S3Te5Zr4 (#8) by r2SCAN+D3(BJ) → theoretical density 5.363 g/cc, average distance from each atom to its closest neighbor 2.693 angstrom, a-axis length 13.34 angstrom, unit-cell parameter b 7.695 angstrom, c 6.636 angstrom, β angle of the conventional unit cell 92.58 degrees
Mg5Zr3 (#139) by r2SCAN meta-GGA → theoretical density 3.706 g/cc, average distance from each atom to its closest neighbor 3.077 angstrom, a-axis length 4.345 angstrom, c 18.76 angstrom, d_avg (Zr site to first-shell neighbours) 3.298 angstrom
B4Co2CrMg (#47) by DFT (PBEsol) → theoretical density 5.579 g/cc, average distance from each atom to its closest neighbor 1.953 angstrom, a-axis length 2.839 angstrom, unit-cell parameter b 2.934 angstrom, c 8.482 angstrom, average Co-site bond length (6 nearest neighbors) 2.063 angstrom
Ca2CrO3I (P4/nmm) by rVV10 → theoretical density 4.257 g/cc, average distance from each atom to its closest neighbor 2.230 angstrom, a-axis length 3.907 angstrom, c 15.69 angstrom, average I-site bond length (9 nearest neighbors) 3.462 angstrom
Bi2SSb (#166) by r2SCAN meta-GGA → theoretical density 8.304 g/cc, average distance from each atom to its closest neighbor 3.035 angstrom, a-axis length 4.480 angstrom, c 19.74 angstrom, average Sb-site bond length (6 nearest neighbors) 3.129 angstrom
Sn2MnReO6 (Fm-3m) by DFT (PBEsol) (remark: doubtful) → theoretical density 8.011 g/cc, average distance from each atom to its closest neighbor 2.113 angstrom, a-axis length 7.810 angstrom, average Sn-site bond length (12 nearest neighbors) 2.761 angstrom
Ag3Se4Zr (#25) by DFT (PBEsol) → theoretical density 5.903 g/cc, average distance from each atom to its closest neighbor 2.531 angstrom
Co3Fe4Mn (#139) by DFT (PBEsol) → theoretical density 8.609 g/cc, average distance from each atom to its closest neighbor 2.424 angstrom, a-axis length 3.961 angstrom, c 11.19 angstrom, average Mn-site bond length (12 nearest neighbors) 2.549 angstrom
Hf5Ni3 (#123) by r2SCAN meta-GGA → theoretical density 12.87 g/cc, average distance from each atom to its closest neighbor 2.742 angstrom, a-axis length 3.157 angstrom, c 13.83 angstrom, average Ni-site bond length (8 nearest neighbors) 2.751 angstrom
Cd2Hg2SeTe3 (#1) by r2SCAN meta-GGA → theoretical density 6.666 g/cc, average distance from each atom to its closest neighbor 2.755 angstrom, a-axis length 9.142 angstrom, unit-cell parameter b 9.147 angstrom, c 9.150 angstrom
GaSeTe (P1) by DFT (PBEsol) → theoretical density 5.800 g/cc, average distance from each atom to its closest neighbor 2.502 angstrom, a-axis length 3.999 angstrom, unit-cell parameter b 6.080 angstrom, c 6.916 angstrom, d_avg (Te site to first-shell neighbours) 2.657 angstrom
MnMo5 (#65) by r2SCAN meta-GGA (remark: not the ground state) → theoretical density 9.671 g/cc, average distance from each atom to its closest neighbor 2.688 angstrom, a-axis length 4.453 angstrom, unit-cell parameter b 9.352 angstrom, c 4.409 angstrom, average Mn-site bond length (8 nearest neighbors) 2.721 angstrom
CsLi2I3 (P-4m2) by HSE06 hybrid DFT → theoretical density 3.812 g/cc, average distance from each atom to its closest neighbor 2.985 angstrom, a-axis length 4.595 angstrom, c 10.88 angstrom, d_avg (I site to first-shell neighbours) 2.794 angstrom
HgMgSe2 (#8) by HSE06 hybrid DFT → theoretical density 5.702 g/cc, average distance from each atom to its closest neighbor 2.604 angstrom
K2CaSnSe4 (P2/m) by HSE06 hybrid DFT → theoretical density 3.978 g/cc, average distance from each atom to its closest neighbor 2.895 angstrom, a-axis length 7.250 angstrom, unit-cell parameter b 4.171 angstrom, c 7.991 angstrom, β angle of the conventional unit cell 107.2 degrees
YRu3AlSn (P63/mmc) by r2SCAN meta-GGA → theoretical density 8.197 g/cc, average distance from each atom to its closest neighbor 2.689 angstrom, a-axis length 5.582 angstrom, c 8.073 angstrom
AgIn2Cl7 (R-3m) by r2SCAN meta-GGA → theoretical density 4.051 g/cc, average distance from each atom to its closest neighbor 2.636 angstrom, a-axis length 4.839 angstrom, c 35.51 angstrom, d_avg (Cl site to first-shell neighbours) 3.012 angstrom
HfTiV2Ge2 (Cmmm) by r2SCAN meta-GGA → theoretical density 8.323 g/cc, average distance from each atom to its closest neighbor 2.606 angstrom, a-axis length 5.165 angstrom, unit-cell parameter b 14.16 angstrom, c 5.165 angstrom
Al7Au2Y3 (#166) by r2SCAN meta-GGA → theoretical density 6.114 g/cc, average distance from each atom to its closest neighbor 2.791 angstrom, a-axis length 5.537 angstrom, c 26.07 angstrom, average Au-site bond length (6 nearest neighbors) 2.682 angstrom
matlockite-type BrFPb by r2SCAN+rVV10 → theoretical density 7.735 g/cc, average distance from each atom to its closest neighbor 2.753 angstrom, a-axis length 4.171 angstrom, c 7.556 angstrom, shortest distance between lead and a neighbouring atom 2.539 angstrom [lab value: a = 4.18, c = 7.59 Å]
AgCu2AlTe4 (I-42m) by r2SCAN meta-GGA → theoretical density 5.794 g/cc, average distance from each atom to its closest neighbor 2.590 angstrom, a-axis length 6.094 angstrom, c 11.92 angstrom, average Cu-site bond length (4 nearest neighbors) 2.559 angstrom
In3Ga4NAs6 (R3m) by r2SCAN meta-GGA → theoretical density 5.474 g/cc, average distance from each atom to its closest neighbor 2.417 angstrom, a-axis length 4.046 angstrom, c 69.77 angstrom, average N-site bond length (4 nearest neighbors) 2.323 angstrom
S2SeTeZn4 (#40) by HSE06 hybrid DFT → theoretical density 4.828 g/cc, average distance from each atom to its closest neighbor 2.403 angstrom, a-axis length 8.034 angstrom, unit-cell parameter b 8.035 angstrom, c 11.34 angstrom
BaO2Ta (#12) by r2SCAN meta-GGA → theoretical density 9.876 g/cc, average distance from each atom to its closest neighbor 2.338 angstrom, a-axis length 5.940 angstrom, unit-cell parameter b 3.436 angstrom, c 6.100 angstrom, β angle of the conventional unit cell 108.9 degrees